Computed values

[r²SCAN] Na6K3SbAs2O12 (No. 23): formation enthalpy = -1.87 eV per atom
[GGA-PBEsol] Sc4AgZn2In (R-3m): electronic density of states near the Fermi level (within about 0.2 eV) = 0.884 states/eV per atom
[GW (G₀W₀@LDA)] alpha-caesium lead chloride: theoretical band gap = 3.40 eV
[PET-OMat-S (machine-learned potential)] Ca6LiNa2N3S3 (No. 12) (remark: without LO-TO splitting): highest Γ-point phonon frequency = 630 1/cm
[LAK] tantalum monophosphide (TaP) (No. 109), -0.8% strain applied along the [110] axis: volume = 16.0 Å³ per atom
[r2SCAN+rVV10] Co2Ru2NbZr (No. 44): formation enthalpy = -0.14 eV per atom
[MACE-MPA-0+D3(BJ) (machine-learned potential)] carbon dioxide (CO2) (No. 60), under 1 GPa pressure: volume = 15.2 Å³ per atom; vs experimental value: CO2 (Pa-3) at ambient pressure: volume = 14.82 Å³/atom (150 K, diffraction)
[rVV10] Nb4WSe10 (R3m), +3% biaxial strain in the (0001) plane: electronic density of states near the Fermi level (within about 0.4 eV) = 0.653 states/eV per atom, strain energy = 21.04 meV atom⁻¹, half-trace of the in-plane stress tensor (compression negative) = 4.831 GPa